Q: What does SevenNet-l3i5 (machine-learned potential) give for Ba2ZrSnO6 (#123)?
A: The bulk modulus is 147 GPa.

Task: estimate the PBE+D3(BJ) result for γ-indium monoselenide (#160).
Answer: bulk modulus 27 GPa
When InSe (R3m) is measured, the bulk modulus is 35 GPa (3-layer polytype, ultrasonic measurement).

Task: estimate the MACE-MPA-0 (machine-learned potential) result for potassium disilicate (K2Si2O5) (#88).
Answer: bulk modulus 67 GPa

Task: estimate the DFT (LDA) result for 3R-tantalum(IV) sulfide.
Answer: bulk modulus 66 GPa